First-principles data

Ir4N [Pm-3m] by vdW-DF-cx → compression modulus 327 GPa
AlPdTi [P6₃/mmc, #194], -1% (0001) biaxial strain by WC → D(E) averaged from about 0.2 eV below to about 0.2 eV above EF 0.778 states/eV per atom
PtScLiSi [F4̄3m, #216], biaxially strained by +2% in the (001) plane, cell otherwise fixed by DFT (PBEsol) → calculated direct gap Eg,dir 1.563 eV
silicon(IV) oxide [C222₁, #20], uniaxial [001] strain of +4.5%, laterally clamped by DFT (PBEsol) → static dielectric constant ε0 4 [experimental value: unstrained SiO2 (phase not stated): static permittivity 3.9]
Sc₃As₂S [Immm, #71], -3% (100) biaxial strain by DFT (r2SCAN) → min. optical phonon freq. at Γ (imag. as negative) 124.7 1/cm
MgCsSb [P4/nmm, #129] by PET-OMat-S+D3(BJ) (machine-learned potential) (remark: without LO-TO splitting) → highest optical phonon frequency at Γ 254 1/cm
caesium iodide [Fm3̄m, #225] by DFT-LDA → volume 52 Å³/atom [experimental value: CsI (Pm-3m): volume 47.62 Å³/atom (diffraction)]
CdZnFr₂I₆ [P3̄m1, #164] by PET-MAD-S 1.6 (machine-learned potential) → min. optical phonon freq. at Γ (imag. as negative) 23.72 1/cm
Sr₂GeN₂F₂ [P3̄m1, #164] by DFT (r2SCAN) → static dielectric constant ε0 7
CoW [Pmma, #51], +1.5% (001) biaxial strain by DFT (PBEsol) → min. optical phonon freq. at Γ (imag. as negative) 69.16 1/cm
InZr₂C [R3̄m, #166] by TM → volume 18 Å³/atom
SnV₄B₂Se [P6̄m2, #187] by DFT (PBEsol) → compression modulus 168 GPa
ZnPd₃Al₂ [P4/mmm, #123] by hybrid DFT (HSE06) → volume 14 Å³/atom
SnNiF₆ [R3̄, #148], uniaxial [0001] strain of -3%, laterally clamped by vdW-DF-C09 (remark: doubtful: it relaxed to a cell whose proportions differ from the given one's by over 8%) → min. optical phonon freq. at Γ (imag. as negative) 128.8 1/cm
Hg₃Se₂Te [C2, #5] by DFT (PBEsol) → volume 27 Å³/atom
CoMo₂P [Amm2, #38] by vdW-DF-cx → D(E) averaged from about 0.2 eV below to about 0.2 eV above EF 0.328 states/eV per atom, mean carrier speed at the Fermi energy 2.473 10⁵ m/s
La₄S₂TeSeH₄ [C2/m, #12] by DFT-LDA (remark: doubtful: it includes the strain energy of another functional's geometry) → formation energy -1.6 eV atom⁻¹
Al₇Cu [Fm3̄m, #225], in the unit cell of AgAl₇ by DFT (PBEsol) → electron-phonon coupling parameter 0.551, electronic mean free path at T = 300 K 10.02 nm
Sr2MgSe3 [Immm], on the lattice of Ca2MgSe3 by TASK → energy at which optical absorption first reaches 10 per micrometre 4.441 eV, reflectance at 589 nm 13.92 %, refractive index at a wavelength of 589 nm 2.191, k at 589 nm 0.000, refractive index at a wavelength of 193 nm 2.573, k at 193 nm 0.902
Au₃PtMg₄Sb₄ [P4̄3m, #215] by PET-OMAD-S (machine-learned potential) → compression modulus 80 GPa
GaAlAg₄Pd₄ [Cmmm, #65] by DFT-LDA (remark: doubtful: it includes the strain energy of another functional's geometry) → E_mix (ref. Pd₂Ag₂Al and Pd₂Ag₂Ga, both I4/mmm) -1.357 meV/atom
AlB2-type ScB2 [P6/mmm] by WC+SOC → D(E) averaged from about 0.2 eV below to about 0.2 eV above EF 0.308 states/eV per atom, mean carrier speed at the Fermi energy 6.017 10⁵ m/s
LuLiTe₂ [R3̄m, #166] by LDA (VWN) → calculated E_gap 1.0 eV
BeCd₂MgS₄ [Pm, #6] by DFT (r2SCAN) → calculated direct gap Eg,dir 2.473 eV
MoWSiGe₃ [Amm2, #38] by PBEsol+SOC → D(E) averaged from about 0.2 eV below to about 0.2 eV above EF 0.190 states/eV per atom
MoVTi₂Si₄ [Pmm2, #25] by PET-OMat-S (machine-learned potential) → Hill shear modulus 65.03 GPa, Young's modulus E in the Hill approximation 171.1 GPa, Voigt-Reuss-Hill Poisson ratio ν_VRH 0.316, longitudinal sound velocity vl (polycrystalline) 6.898 km s⁻¹, polycrystalline transverse sound velocity 3.580 km s⁻¹, θD from elastic constants 489.0 K
rock-salt indium mononitride [Fm3̄m, #225], biaxially strained by -2.4% in the (110) plane, cell otherwise fixed by PET-OMAD-S (machine-learned potential) → total energy per atom referenced to zero strain 20.48 meV/atom, average in-plane normal stress (+ tensile, − compressive) -11.44 GPa
Pt₃Rh [Pm3̄m, #221] by SCAN+rVV10 → formation energy 0.0 eV atom⁻¹
Hf₄O [Pm3̄m, #221] by rev-vdW-DF2 (remark: without LO-TO splitting) → highest optical phonon frequency at Γ 458 1/cm
Ga₂AsSb [Pmm2, #25] by Hartree-Fock+SOC → calculated direct gap Eg,dir 5.912 eV [experimental value: GaAs0.5Sb0.5 (alloy, F-43m): band gap 0.81 eV]
CsClF [I4/mmm] by TPSS → calculated direct gap Eg,dir 3.343 eV
Mg2AuCu3 [R-3m] by DFT (r2SCAN) → ρab (phonon-limited, 300 K) 9.007 μΩ-cm, 300 K lattice-scattering resistivity along c 10.48 μΩ-cm, electron-phonon coupling parameter 0.402, electronic mean free path at T = 300 K 11.02 nm